First-principles data

We ran MACE-MPA-0 (machine-learned potential) on anti-Ruddlesden-Popper Ca₄Sb₂O (I4/mmm, no. 139) and found that its mean atomic volume is 26.3 A^3/atom. When it is measured, the volume is 25.53 Å³/atom (diffraction).